crystal & symmetry & case & method & remark & result & experimental value \\
\hline
niobium(IV) selenide (NbSe2) & - & 2D sheet, -0.5% biaxial strain in its plane & PET-OMat-S (machine-learned potential) & - & frequency of the lowest Γ-point optical mode (negative values denote imaginary frequencies) 125.6 cm-1 & - \\
GeO & - & sheet & PW91 & - & in-plane ⟨Y_2D⟩ 68.58 N/m & - \\
La2GaAlO6 & P4/mcc & - & PBE+D3(BJ) & doubtful: it includes the strain energy of another functional's geometry & energy difference ΔE with respect to the I4/m ordered configuration 2.383 meV/atom & - \\
BaCdMgTeO6 & F-43m & - & GW (G₀W₀@PBEsol) & - & calculated E_g (direct) 1.279 eV & - \\
CSi5N8 & R-3m & - & DFT-PBE & - & ρ 3.862 g/cm3; nearest-neighbor distance averaged over all atoms 1.796 Å; cell length a 5.454 Å; unit cell dimension c 13.25 Å; average distance from the C site to its 6 nearest neighbors 1.828 Å & - \\
vacancy-ordered double perovskite cesium hexachlorotellurate(IV) & - & - & HSE06@PBE & - & calculated electronic band gap 3.46 eV & optical gap = 2.51 eV (powder, optical absorption edge) \\
rutile germanium(IV) oxide & - & +1.5% uniaxial strain along [001] & DFT-PBEsol & - & calculated electronic band gap 1.41 eV & unstrained GeO2 (rutile, P42/mnm): band gap = 4.68 eV (10 K, optical absorption) \\
La4Y2O9 & C2/m & at 5 GPa & DFT-PBEsol & - & mean atomic volume 14.4 Å³ per atom & - \\
PbSrZr2O6 & Amm2 & - & DFT-PBE & doubtful & direction-averaged hole mass m_h (harmonic mean) 1.570 m_e & - \\
rutile-type nickelous fluoride & - & - & DFT-PBE & - & compression modulus 109 GPa & bulk modulus = 119 GPa \\
Ta3NbC4 & P2/c & - & AM05 & - & density of electronic states g(E) within roughly 0.4 eV on either side of the Fermi level 0.317 states/eV per atom; energy difference ΔE with respect to the I4/mmm ordered configuration -1.836 meV/atom & - \\
Cd2Hg2ZnTe5 & R3m & - & DFT-PBEsol & - & formation enthalpy -0.27 eV per atom & - \\